DFT results

PET-MAD-S 1.6 (machine-learned potential) gives TaWMo4P6 (space group No. 25) (-1.6% biaxial strain in the (010) plane) a volume of 14.3 Å³ per atom.
Experimentally, unstrained SnO2 (P42/mnm) has a volume of 11.91 Å³/atom (diffraction). PBE+D3(BJ) gives rutile SnO2 (+1.6% uniaxial strain along [001]) a volume of 12.4 Å³ per atom.
PBE+D3(BJ) gives Sn2GePb (space group No. 25) a volume of 33.9 Å³ per atom.
When PbSe (Fm-3m) is measured, the volume is 28.45 Å³/atom (120 K, diffraction). rev-vdW-DF2 predicts that zincblende PbSe has a volume of 40.1 Å³ per atom.
DFT (PBEsol) gives NaMnH3 (space group Pm-3m) (remark: not the ground state) a volume of 10.1 Å³ per atom.
PBE+D3(BJ) gives BiSbTe3 (space group No. 8) a volume of 31.8 Å³ per atom.
Experimentally, unstrained WO3 (P21/c) has a volume of 13.22 Å³/atom (diffraction). WC gives ReO3-type WO3 (+0.8% biaxial strain in the (110) plane) a volume of 14.0 Å³ per atom.
DFT (PBE) predicts that MnNiP (space group No. 62) has a volume of 11.3 Å³ per atom.
PET-OMat-S+D3(BJ) (machine-learned potential) gives Ga3AlN4 (space group No. 8) a volume of 11.2 Å³ per atom.
Experimentally, CuCl (P63mc) has a volume of 21.25 Å³/atom (diffraction). DFT (PBE) gives beta-CuCl a volume of 20.0 Å³ per atom.
In experiments on MgS (Fm-3m), the volume is 17.61 Å³/atom (diffraction). MACE-MPA-0 (machine-learned potential) gives wurtzite MgS a volume of 23.2 Å³ per atom.
PET-OMAD-S (machine-learned potential) predicts that Ge5Si (space group No. 164) has a volume of 22.2 Å³ per atom.
DFT (PBE) gives TaNbN2 (space group No. 44) a volume of 10.9 Å³ per atom.
PBE+U predicts that Gd3Ru8C6 (space group No. 69) has a volume of 13.1 Å³ per atom.
DFT (PBEsol) predicts that Pt4GeSi3 (space group Pm) (-1% uniaxial strain along [010]) has a volume of 15.2 Å³ per atom.
Experimentally, unstrained Si (Ia-3) has a volume of 18.26 Å³/atom (diffraction). DFT-LDA gives Si-III (-2% biaxial strain in the (001) plane) a volume of 17.4 Å³ per atom.
DFT (PBEsol) gives HfSiC2 (space group No. 186) a volume of 13.0 Å³ per atom.
In the lab, unstrained NiAl (Pm-3m) shows a volume of 11.96 Å³/atom (diffraction). PET-OMAD-S (machine-learned potential) predicts that B2 NiAl (space group Pm-3m) (+1% uniaxial strain along [111]) has a volume of 11.8 Å³ per atom.
DFT (PBE) predicts that MgLa2O4 (space group No. 139) has a volume of 13.9 Å³ per atom.
MACE-MPA-0 (machine-learned potential) gives MgGeN2 (space group R3m) (+1.5% biaxial strain in the (0001) plane) a volume of 12.8 Å³ per atom.
DFT (PBEsol) predicts that Ce2RuAlO6 (space group No. 123) has a volume of 11.1 Å³ per atom.
revPBE predicts that MgPb2S2Se (space group No. 71) (-3.6% biaxial strain in the (001) plane) has a volume of 24.4 Å³ per atom.
PET-OMat-S (machine-learned potential) gives CsRbPtCl6 (space group No. 216) (at 6 GPa) a volume of 24.0 Å³ per atom.
When unstrained SnSe2 (P-3m1) is measured, the volume is 25.64 Å³/atom (diffraction). r2SCAN+rVV10 gives CdI2-type SnSe2 (+2% biaxial strain in the (0001) plane) a volume of 26.9 Å³ per atom.
DFT (PBEsol) gives GaAlNSb (space group No. 156) a volume of 17.9 Å³ per atom.
PET-MAD-S 1.6 (machine-learned potential) gives CdZnW2O8 (space group No. 3) (-1.2% uniaxial strain along [100]) a volume of 11.7 Å³ per atom.
MACE-MPA-0 (machine-learned potential) gives YGaO3 (space group No. 194) a volume of 12.8 Å³ per atom.
Measurements on ZnO (P63mc) find a volume of 11.90 Å³/atom (298 K, diffraction). vdW-DF predicts that zincblende ZnO has a volume of 12.9 Å³ per atom.
r2SCAN meta-GGA predicts that TaNb2N3 (space group No. 12) (at 5 GPa) has a volume of 10.6 Å³ per atom.
DFT (PBEsol) gives Nb5P6 (space group P63/mcm) (-0.75% biaxial strain in the (0001) plane) a volume of 16.3 Å³ per atom.
DFT-LDA gives K2HfWF12 (space group Cmmm) a volume of 15.7 Å³ per atom.
When unstrained Ir (Fm-3m) is measured, the volume is 14.15 Å³/atom (diffraction). DFT (PBE) gives fcc Ir (space group Fm-3m) (+0.75% biaxial strain in the (111) plane) a volume of 14.7 Å³ per atom.